Simulation summary

When Li2CdSnTe4 (space group I-4) is calculated with r²SCAN, the average electron effective mass is 0.48 m0.
Experimentally, Nb (Im-3m) has a volume of 18.07 Å³/atom (diffraction). When Nb (space group Fddd) is calculated with PBEsol, the average volume per atom is 18 Å³ per atom.